Calculated properties

r2SCANh run on zinc-blende ZnSe (space group F-43m) finished: a = 5.666 Å; vs experimental value: a = 5.655 Å (zincblende (B3))
DFT-PBEsol run on pyrochlore Sn2Ta2O7 finished: volume per atom = 14 A^3/atom; vs experimental value: volume 13.04 Å³/atom (diffraction)
rVV10 run on Sc5Sn3 (space group P63/mcm) finished: volume per atom = 24 A^3/atom; vs experimental value: volume 22.85 Å³/atom (diffraction)
revTPSS run on gamma-CuBr (space group F-43m) finished: a = 5.651 Å; vs experimental value: a = 5.691 Å (sphalerite, 298 K)
optB88-vdW run on chalcopyrite AgGaSe2 finished: bulk modulus = 53 GPa; vs experimental value: bulk modulus 54.8 GPa (chalcopyrite)
B3LYP run on Ba2CuTeO6 (space group C2/m) (remark: it relaxed far from the starting structure) finished: calculated band gap = 3.4 eV
r2SCAN+D4 run on NaCl-type CsH finished: a = 6.303 Å; vs experimental value: a = 6.39 Å (powder, 300 K)
rVV10 run on CsAg5Te3 (space group P4_2/mnm) finished: formation enthalpy = -0.3 eV/atom
BEEF-vdW run on fluorite-type SrF2 finished: elastic modulus C33 = 108 GPa, elastic modulus C44 = 25.3 GPa, elastic modulus C66 = 25.3 GPa; vs experimental value: C44 31.28 GPa (fluorite, single crystal, 300 K, ultrasonic)
r2SCAN+D3 run on perovskite NaOsO3 finished: elastic modulus C33 = 271 GPa, elastic modulus C44 = 73.1 GPa, elastic modulus C66 = 80.3 GPa
r2SCAN+D4 run on fluorite-type SrCl2 (space group Fm-3m) finished: formation enthalpy = -2.9 eV/atom; vs experimental value: formation enthalpy -828.9 kJ/mol, or -2.864 eV/atom (cubic, 298 K)
DFT-PBEsol run on zinc blende CdTe (space group F-43m) finished: a = 6.489 Å; vs experimental value: a = 6.477 Å (sphalerite, 298 K)
r2SCAN+D3 run on Zn2SiO4 (space group R-3) finished: a = 13.899 Å, lattice constant c = 9.269 Å; vs experimental value: a = 13.949, c = 9.288 Å (diffraction)
MACE-MPA-0 (a learned potential that was trained on PBE), at its own relaxed structure and not DFT's run on Ir2S3 (space group Pbcn) finished: formation enthalpy = -0.3 eV/atom; vs experimental value: formation enthalpy -234 kJ/mol, or -0.485 eV/atom
DFT (LDA) run on Rb2Cu2TiS4 (space group P4_2/mcm) finished: formation enthalpy = -1.1 eV/atom
G0W0 from PBE run on rhombohedral BiI3, using the r2SCAN-rVV10 relaxed structure finished: calculated band gap = 3.4 eV; vs experimental value: optical gap 1.68 eV (UV-Vis)
vdW-DF3-opt2 run on vulcanite CuTe (space group Pmmn) finished: a = 3.209 Å, lattice parameter b = 3.992 Å, lattice constant c = 7.030 Å; vs experimental value: a = 3.155, b = 4.092, c = 6.956 Å (diffraction, on the paper's own axes)
vdW-DF3-opt2 run on rock salt ThN (space group Fm-3m) finished: a = 5.153 Å; vs experimental value: a = 5.159 Å (fcc)
HSEsol run on tetragonal NaBH4 (space group P4_2/nmc) finished: formation enthalpy = -0.4 eV/atom; vs experimental value: NaBH4 (Fm-3m): formation enthalpy -188.6 kJ/mol (298 K)
DFT-r2SCAN run on GdAg2 (space group I4/mmm) finished: volume per atom = 22 A^3/atom; vs experimental value: volume 21.84 Å³/atom (diffraction)
HSEsol run on Cr7C3 (space group Pnma) finished: formation enthalpy = 0.2 eV/atom; vs experimental value: formation enthalpy -149.2 kJ/mol (298 K, adiabatic oxygen combustion calorimetry)
optB86b-vdW run on La3Se4 (space group I-43d) finished: volume per atom = 26 A^3/atom; vs experimental value: volume 26.45 Å³/atom (diffraction)
optB88-vdW run on hcp Ru (space group P6_3/mmc) finished: elastic modulus C33 = 632 GPa, elastic modulus C44 = 181 GPa, elastic modulus C66 = 188 GPa; vs experimental value: C33 624 GPa (hcp, 300 K), C44 180.6 GPa (hcp), C66 191.3 GPa (hcp, single crystal, 173 K)
rVV10 run on rock salt BaS finished: G (polycrystalline average) = 25.7 GPa, Young's modulus (isotropic average) = 65.0 GPa, Poisson's ratio (polycrystalline average) = 0.262, elastic modulus C11 = 103 GPa, elastic modulus C12 = 16.9 GPa, elastic modulus C13 = 16.9 GPa
r2SCANh run on ThOSe (space group P4/nmm) finished: calculated band gap = 1.8 eV; vs experimental value: band gap 1.65 eV (single crystal, single-crystal optical absorption)
DFT (LDA) run on T′-Nd2CuO4 (space group I4/mmm) finished: formation enthalpy = -2.9 eV/atom
DD-RSH-CAM run on YNiSb (space group F-43m), on the r2SCAN structure finished: calculated smallest direct band-gap energy Eg,dir = 1.30 eV
MS2 run on Li4GeS4 (space group Pnma) finished: calculated band gap = 3.1 eV; vs experimental value: band gap 4.13 eV (orthorhombic)
MACE-MPA-0 (a learned potential that was trained on PBE), at its own relaxed structure and not DFT's run on Heusler Co2TiAl (space group Fm-3m) finished: formation enthalpy = -0.6 eV/atom; vs experimental value: formation enthalpy -220 kJ/mol (powder, 298 K, high-temperature direct synthesis calorimetry)
revTPSS run on A15 V3Si (space group Pm-3n) finished: G (polycrystalline average) = 58.0 GPa, Young's modulus (isotropic average) = 160 GPa, Poisson's ratio (polycrystalline average) = 0.375, elastic modulus C11 = 268 GPa, elastic modulus C12 = 185 GPa, elastic modulus C13 = 185 GPa; vs experimental value: Young's modulus 213 GPa (ultrasonic), Poisson's ratio 0.298, C11 233.6 GPa (single crystal, 77 K, ultrasonic), C12 151 GPa (A15, single crystal, 77 K)
PBE0 run on MgCr2O4 (space group Cmcm) finished: elastic modulus C33 = 389 GPa, elastic modulus C44 = 137 GPa, elastic modulus C66 = 121 GPa
r2SCAN+rVV10 run on Ba2YCu4O8 (space group Cmmm) finished: spin contribution to the Cu magnetic moment = 0.47 μ_B